ilmenite MgTiO₃(0001) slab, film thickness 18.5 Å | DFT (PBEsol) | calculated band gap: 3.55 eV; vs experimental value: bulk MgTiO3 (geikielite, R-3): band gap 3.7 eV
theta-Al₂O₃(001) slab (space group C2/m), film thickness 5.5 Å | DFT (PBEsol) | surface energy: 1.14 J/m2; vs experimental value: Al2O3 (phase not stated): mean surface energy 0.905 J/m² (face)
trigonal LaLuO₃ (space group P3̄m1), neutral O vacancy (V_O) (12-fold site), supercell size: 30 atoms | HSE06@PBE | calculated widest gap near the Fermi level: 3.358 eV | calculated gap between filled and empty levels: 1.835 eV; vs experimental value: LaLuO3 (Pnma): optical gap 5.6 eV (at an unstated temperature, on a single crystal)
monoclinic HfZr₄C₂N₃ (space group Cm), O-on-C substitution (O_C) (next to 2 Hf and 4 Zr), on 1 of 6 sublattice sites | DFT (PBE) | substitution energy: -2.99 eV
trigonal La₂YLuO₆(112̄0) slab (space group P3m1), film thickness 5.7 Å | WC | ionization energy: 3.71 eV
trigonal VSe₂ (space group P3̄m1) | PBE+D3(BJ) (remark: not the ground state) | formation energy: -0.69 eV/atom
2H-SiC (space group P63mc), (10-10) surface, 5.4 Å film, hydrogen-capped | HSE06@PBE | electron affinity: 1.20 eV
tr6-CaSi₂ | DFT (PBEsol) | density of states within about 0.4 eV of the Fermi level: 0.196 states/eV per atom